Calculated properties

Formula & Space group & System & observed & Method & Remark & Magnetic moment [μB/atom] \\
\hline
tetragonal Co2 Cr1 Fe2 Ni7 & P$\bar{4}$m2 & - & - & LDA & - & 1.0 \\
Mn1 P1 Te2 Zr1 & - & free-standing 2D crystal & - & LDA & - & 0.3 \\
orthorhombic K1 O1 Te1 Ti1 & Pmm2 & - & - & PBEsol & - & 0.3 \\
tetragonal Nb1 O6 Pb2 Ti1 & P4/mmm & - & - & AM05 & doubtful & 0.0 \\
rhombohedral Fe1 Lu1 Ni1 O4 & R3m & +3.6% (0001) biaxial strain, out-of-plane dimension fixed & - & PBE & doubtful & 0.8 \\
rhombohedral Co3 Cr4 Cu1 O12 & R3 & - & - & r2SCAN & - & 0.6 \\
triclinic O15 Sr6 V5 & P1 & - & - & r2SCAN & - & 0.3 \\
orthorhombic Fe2 Mn1 Ni6 Pt3 & Pmm2 & shear strain of +1.5% between the [001] and [100] directions & - & PBE & - & 1.2 \\
CaCd9Co2 & P6/mmm & - & - & PBE & - & 0.2 \\
orthorhombic Mn1 Nb2 Si6 & C222 & ε$_{biax}$ = +2% in the (001) plane & - & PBE & - & 0.1 \\
cubic Al4 Pr1 Y1 & F$\bar{4}$3m & - & - & PBE & - & 0.4 \\
FeCoNi & P2/m & +0.8% uniaxial strain along [001] & unstrained Fe0.3333Co0.3333Ni0.3333 (alloy, Fm-3m): saturation moment per atom 1.7 μB (5 K, SQUID magnetometry) & PBE & - & 1.6 \\
orthorhombic Co3 Fe4 Ni1 & Cmmm & uniaxially strained by +1.5% along [010], zero transverse strain & - & PBE & - & 2.1 \\
rhombohedral Ni3 Ru1 & R$\bar{3}$m & - & - & PBE & - & 0.3 \\
rhombohedral Fe1 Mn2 Te3 & R32 & ε$_{biax}$ = -1.5% in the (0001) plane & - & PBE & - & 1.6 \\
hexagonal Ba3 C2 O12 V3 & P$\bar{6}$2m & - & - & r2SCAN & - & 0.2 \\